* manganese aluminium boride MAB phase: PBEsol+SOC density of states within about 0.2 eV of the Fermi level 0.541 states/eV per atom, largest spin moment on one atom 0.368 μB, largest orbital moment on one atom, in size 0.002 μB; vs experimental value: ordered moment 0.71 μB (for Mn, 1.6 K, neutron powder diffraction)